Simulation summary

ZrCrTl in P6₃/mmc
functional: DFT (PBE)
formation energy: 0.23 eV per atom

InS, sheet, uniaxial ΔL/L_0 = +1.5% along the in-plane direction orthogonal to a shortest lattice vector
functional: DFT (PBEsol)
valence band maximum below the vacuum level: 6.32 eV

W₃MoTe₈ in Imm2
functional: DFT (PBE)
remark: doubtful: it includes the strain energy of another functional's geometry
formation energy: -0.05 eV per atom

Ba₃Mn₂MoO₉ in P6₃/mmc
functional: PBE+U
cell parameter a: 5.790 Å
lattice parameter c: 14.37 Å

B1 YBi
functional: DFT-LDA
average DOS within approximately ±0.2 eV of the Fermi level: 0.152 states/eV per atom
average band velocity magnitude at E_F: 7.549 10⁵ m/s

Mg2PI in P3m1
functional: DFT (PBE)
static dielectric constant κ: 13.6

VW₂N₃ in Amm2, shear strain of +4.5% between the [010] and [100] directions
functional: PET-MAD-S 1.6 (machine-learned potential)
strain-induced change in total energy: 8.558 meV/atom
shear stress: 6.257 GPa

AlB2N3 in Cmc21
functional: optB88-vdW
calculated smallest valence-to-conduction band gap at the same k-point: 4.679 eV

B2 NiAl in Pm-3m
functional: DFT (PBE)
average DOS within approximately ±0.2 eV of the Fermi level: 0.417 states/eV per atom
average band velocity magnitude at E_F: 7.297 10⁵ m/s

ZrN in P63/mmc, -1.5% biaxial strain in the (0001) plane
functional: DFT (PBEsol)
volume: 11.5 Å3/atom
experimental value: unstrained ZrN (Fm-3m): volume 11.99 Å³/atom (diffraction)

In5NAs4 in Cm
functional: DFT (PBE)
⟨d_NN⟩ (N site, 4-fold coordination): 2.288 Å

SnHgSeTe in Pmm2
functional: r2SCAN meta-GGA
cell parameter a: 4.431 Å
lattice parameter b: 5.770 Å
lattice parameter c: 4.561 Å
ρ: 7.489 g/cm³
mean nearest-neighbour (NN) spacing: 2.839 Å
shortest Sn–neighbor distance in the first coordination shell: 2.885 Å

In₂PSb in P-4m2, P-4m2 site ordering, fraction of unlike pairs = 67%
functional: DFT (PBE)
ρ: 5.092 g/cm³
mean nearest-neighbour (NN) spacing: 2.683 Å

IrPd₂NiGe₂ in P-4m2, ε_[001] = +0.8%, uniaxial
functional: DFT (PBE)
volume: 14.9 Å3/atom

In₅Sb₄As in R3m, +3% [0001] uniaxial strain, lateral dimensions fixed
functional: PET-OMat-S (machine-learned potential)
strain-induced change in total energy: 7.096 meV/atom
uniaxial normal stress (compression negative): 2.121 GPa

Ba₃LuV₄O₁₂ in R-3m
functional: r2SCAN meta-GGA
net magnetic moment μ: 0.05 μ_B/atom